NiIr3 (space group C2/m, No. 12) | DFT-r2SCAN | logarithmic volume derivative of the magnetic moment: 4.36 | incompressibility K: 319 GPa
hcp yttrium | DFT-r2SCAN | logarithmic volume derivative of the magnetic moment: 0.36 | incompressibility K: 41.0 GPa; vs observed: bulk modulus = 41.2 GPa (hexagonal)
ZrMnP (space group Pnma, No. 62) | DFT-r2SCAN | logarithmic volume derivative of the magnetic moment: 1.89 | incompressibility K: 155 GPa
MnAu8 (space group I4/mmm) | DFT-r2SCAN | logarithmic volume derivative of the magnetic moment: 0.16 | incompressibility K: 147 GPa
TiVZn6 (space group P4/mmm, No. 123) | DFT-r2SCAN | logarithmic volume derivative of the magnetic moment: 3.03 | incompressibility K: 107 GPa
Th6Mn23-type Hf6Co23 | DFT-r2SCAN | logarithmic volume derivative of the magnetic moment: 1.02 | incompressibility K: 182 GPa
Y6PtSb2 (space group P-62m, No. 189) | r²SCAN+rVV10 | logarithmic volume derivative of the magnetic moment: 0.32 | incompressibility K: 70.2 GPa
MgNi9Sb2 (space group P4/mmm, No. 123) | DFT-r2SCAN | logarithmic volume derivative of the magnetic moment: 3.24 | incompressibility K: 172 GPa
NaW2O2Br6 (space group Imm2) | r²SCAN+U+rVV10 | logarithmic volume derivative of the magnetic moment: 0.13 | incompressibility K: 21.6 GPa
YSc2In (space group P4/mmm) | DFT-r2SCAN | logarithmic volume derivative of the magnetic moment: 0.54 | incompressibility K: 57.2 GPa
Ni-struvite (NH4NiPO4·6H2O) | r²SCAN+U+rVV10 | logarithmic volume derivative of the magnetic moment: -0.02 | incompressibility K: 54.8 GPa
vanadium dioxide (space group P21/c, No. 14) | r²SCAN+U | logarithmic volume derivative of the magnetic moment: 0.46 | incompressibility K: 196 GPa; vs observed: VO2 (monoclinic M1, P21/c): bulk modulus = 213 GPa (300 K, high-pressure powder XRD)
GdAl (space group Pbcm, No. 57) | DFT-r2SCAN | logarithmic volume derivative of the magnetic moment: 0.11 | incompressibility K: 62.3 GPa
Fe2MnGe (space group Fm-3m, No. 225) | DFT-r2SCAN | logarithmic volume derivative of the magnetic moment: 1.50 | incompressibility K: 124 GPa
Sr2Rh2Ir (space group Immm, No. 71) | DFT-r2SCAN | logarithmic volume derivative of the magnetic moment: 1.15 | incompressibility K: 85.7 GPa
La2MnRh3Sn4 (space group P-4m2, No. 115) | DFT-r2SCAN | logarithmic volume derivative of the magnetic moment: 0.45 | incompressibility K: 102 GPa
TmFe4Si2 (space group Pnnm, No. 58) | DFT-r2SCAN (remark: 4f moments left out) | logarithmic volume derivative of the magnetic moment: 0.90 | incompressibility K: 138 GPa
HfCrP (space group Pnma, No. 62) | DFT-r2SCAN | logarithmic volume derivative of the magnetic moment: 1.78 | incompressibility K: 158 GPa
MnCoSb (space group Fm-3m) | DFT-r2SCAN | logarithmic volume derivative of the magnetic moment: 0.40 | incompressibility K: 100 GPa
Ni3CrSe2S2 (space group Cmm2, No. 35) | DFT-r2SCAN | logarithmic volume derivative of the magnetic moment: 8.84 | incompressibility K: 49.3 GPa
Ti2Co2In (space group P4/mbm, No. 127) | DFT-r2SCAN | logarithmic volume derivative of the magnetic moment: 3.80 | incompressibility K: 130 GPa
Hf3Ti3NiSb2 (space group P-62m, No. 189) | DFT-r2SCAN | logarithmic volume derivative of the magnetic moment: 23.2 | incompressibility K: 120 GPa
FeRu4ZnGa2 (space group P4/mmm, No. 123) | DFT-r2SCAN | logarithmic volume derivative of the magnetic moment: 1.13 | incompressibility K: 225 GPa
Sr6Ca2Mg (space group P42/mnm, No. 136) | DFT-r2SCAN | logarithmic volume derivative of the magnetic moment: 2.09 | incompressibility K: 13.4 GPa
Y2Fe2O7 (space group Fd-3m, No. 227) | r²SCAN+U | logarithmic volume derivative of the magnetic moment: 0.29 | incompressibility K: 188 GPa
Y2FeIr4Si3 (space group P-4m2, No. 115) | DFT-r2SCAN | logarithmic volume derivative of the magnetic moment: 0.88 | incompressibility K: 189 GPa
Y8Mg (space group Fmmm, No. 69) | DFT-r2SCAN | logarithmic volume derivative of the magnetic moment: 0.68 | incompressibility K: 38.3 GPa
Mn2Co2NiRhAl2 (space group P-4m2, No. 115) | DFT-r2SCAN | logarithmic volume derivative of the magnetic moment: 0.52 | incompressibility K: 180 GPa
Fe4Pt5Au (space group P4/mmm) | DFT-r2SCAN | logarithmic volume derivative of the magnetic moment: 0.41 | incompressibility K: 210 GPa
Mn2Fe (space group I4/mmm, No. 139) | DFT-r2SCAN | logarithmic volume derivative of the magnetic moment: 0.61 | incompressibility K: 95.7 GPa
CrCo5Al6 (space group Cmmm) | DFT-r2SCAN | logarithmic volume derivative of the magnetic moment: 2.68 | incompressibility K: 159 GPa
Nb6FeRh (space group Pm-3, No. 200) | DFT-r2SCAN | logarithmic volume derivative of the magnetic moment: 1.40 | incompressibility K: 192 GPa